Simulation summary

[PBE] ordered Cd0.5Hg0.5Se0.5Te0.5 [No. 156] (remark: doubtful): G_VRH = 12.16 GPa, Hill-averaged Young's modulus = 32.99 GPa, second-order elastic constant C11 = 55.45 GPa, second-order elastic constant C12 = 34.54 GPa, second-order elastic constant C13 = 25.17 GPa, second-order elastic constant C33 = 65.00 GPa
[SevenNet-l3i5 (machine-learned potential)] Mg3Au [No. 194], -0.8% equibiaxial strain in (0001): average volume per atom = 20 Å3/atom [observed: unstrained Mg3Au (P63/mmc): volume = 19.72 Å³/atom (diffraction)]
[PBE] InGaO3 [No. 8]: conduction-band effective mass = 0.20 m_e
[MEAM (force field)] Fe7Ni [No. 187]: second-order elastic constant C44 = 45.36 GPa, Voigt-Reuss-Hill Poisson ratio ν_VRH = 0.366, longitudinal wave speed cL in a polycrystal = 5.525 km s⁻¹, transverse acoustic velocity vT in polycrystalline form = 2.537 km s⁻¹, elastic-constant Debye temperature TD = 375.0 K
[PBEsol] SnZn3O4 [No. 8]: average nearest-neighbor distance at the 4-coordinate Sn site = 2.259 Å
[r2SCAN+rVV10] ordered Si0.5Ge0.5F4 [No. 12] (remark: doubtful: it relaxed to a cell whose proportions differ from the given one's by over 8%): average volume per atom = 11 Å3/atom
[PBEsol] Hf2Zr2CN3 [No. 160]: formation enthalpy = -1.8 eV/atom
[SCAN] Ta4CBr [P4mm]: electronic DOS in a window of about ±0.2 eV centered on the Fermi energy = 0.718 states/eV per atom
[rigid-ion Morse (force field)] ordered Mg0.2Zn0.8O [No. 166]: lowest optical-branch frequency at the BZ center (negative for an imaginary mode) = 95.21 cm^-1
[PBEsol] stannous sulfide, sheet, in-plane strain: -0.75%, biaxial: CBM depth below vacuum = 3.2 eV
[PET-MAD-S 1.6 (machine-learned potential)] Ga6InSb7 [No. 160]: formation enthalpy = -0.2 eV/atom
[PBEsol] K2HgO2 [No. 139], +1% uniaxial deformation along [110], cell otherwise fixed: calculated bandgap energy = 2.2 eV